Computed values

[GGA-PBEsol] Co4IrAl5 in P4/mmm (remark: doubtful): near-Fermi-level density of states (DOS, window half-width ≈ 0.2 eV) = 0.441 states/eV per atom, maximum site-projected spin moment = 0.101 Bohr magnetons
[r²SCAN] Al2PTi6 in P-62m: formation energy per atom = -0.62 eV per atom
[r2SCAN+D3(BJ)] S2Ta in R-3m, +1% uniaxial deformation along [0001]: near-Fermi-level density of states (DOS, window half-width ≈ 0.2 eV) = 0.503 states/eV per atom, energy difference ΔE with respect to the unstrained lattice = 0.230 meV per atom, uniaxial stress (tension positive) = 0.486 GPa
[MS-PBEl] Sc3Au4 in I4/mmm: near-Fermi-level density of states (DOS, window half-width ≈ 0.2 eV) = 0.755 states/eV per atom
[r²SCAN] BaP2Ti in R-3m: formation energy per atom = -1.10 eV per atom
[MACE-MPA-0 (machine-learned potential)] Ni5Pt2Ru2 in C2/m: lowest Γ-point phonon frequency excluding acoustic modes (imaginary reported as negative) = 81.13 cm-1
[HSE12s] CaFe2O5Y in P4/mmm, in the unit cell of BaYFe2O5: calculated Eg = 0.00 eV
[r2SCAN-L] BiK2O6Ru in Fm-3m, in the unit cell of K2NbRuO6 (remark: doubtful: the cell isn't fully relaxed): calculated Eg = 0.00 eV
[r²SCAN] IrLu6SeTe in P-62c: formation energy per atom = -0.93 eV per atom
[r²SCAN] Bi3Sc4Se in Cmmm, external pressure of 1.5 GPa: lattice constant a = 8.286 Å, lattice constant b = 11.69 Å, c-axis length = 4.127 Å, density = 7.360 g/cm^3, average nearest-neighbor distance = 2.887 Å, minimum first-shell distance around Sc = 2.847 Å
[MACE-MPA-0 (machine-learned potential)] CoGaMo4S8 in F-43m: incompressibility = 142 GPa
[HSE] Ca2PRh3 in R-3m: near-Fermi-level density of states (DOS, window half-width ≈ 0.2 eV) = 0.337 states/eV per atom
[GGA-PBEsol] Ag2Mo2O7 in P-1 (remark: doubtful): harmonic mean of the directional hole effective masses = 1.732 m0
[DD-RSH-CAM] LiAlSe2 in I-42d, -2.4% uniaxial strain along [100]: calculated minimum vertical band gap = 4.596 eV; vs measured: unstrained LiAlSe2 (Pna21): band gap = 3.6 eV (powder, optical band gap)
[PET-OMAD-S (machine-learned potential)] Ca3Y in P4/mmm: cell volume per atom = 37.4 Å^3/atom
[MACE-MPA-0 (machine-learned potential)] Hf4N5 in C2/m: Voigt–Reuss–Hill shear modulus = 120.4 GPa, Young's modulus (Voigt–Reuss–Hill average) = 301.5 GPa, νH = 0.252, vL (polycrystal) = 5.660 km s⁻¹, transverse acoustic velocity vT in polycrystalline form = 3.259 km s⁻¹, θD from elastic constants = 461.1 K
[GGA-PBEsol] Y2Si2O7 in Fd-3m: cell volume per atom = 10.1 Å^3/atom; vs measured: Y2Si2O7 (C2/m): volume = 12.91 Å³/atom (100 K, diffraction)
[HSE06+D3(BJ)] C5H12N2S in P21/c, at 2 GPa (remark: without LO-TO splitting): ω_max(Γ) = 3396 cm-1
[r2SCAN+D3(BJ)] C2H8IN in C2/m, external pressure of 1.5 GPa: lattice constant a = 10.16 Å, lattice constant b = 9.462 Å, c-axis length = 5.270 Å, density = 2.380 g/cm^3, average nearest-neighbor distance = 1.187 Å, minimum first-shell distance around H = 1.039 Å
[r2SCAN+D3(BJ)] C8H9NOS in P-1, external pressure of 1.5 GPa: harmonic mean of the directional hole effective masses = 2.269 m0
[GGA-PBEsol] ZrRuSi in P-62m, +4.5% uniaxial strain along [11-20]: refractive index n (λ = 193 nm) = 1.973, extinction coefficient at 193 nm = 2.024
[LDA] PdS4Si in P2/m: formation energy per atom = -0.69 eV per atom
[r²SCAN] As3NaZn4 in R-3m, under uniaxial strain of +1.6% in the [11-20] direction, other dimensions fixed: energy difference ΔE with respect to the unstrained lattice = 1.778 meV per atom, uniaxial stress (tension positive) = 1.924 GPa
[r²SCAN] Mo2Nb2TaW6 in Cm, (100) plane strained biaxially by -3%: lattice constant a = 16.67 Å, lattice constant b = 3.093 Å, c-axis length = 6.948 Å, density = 15.90 g/cm^3, average nearest-neighbor distance = 2.681 Å, minimum first-shell distance around Mo = 2.667 Å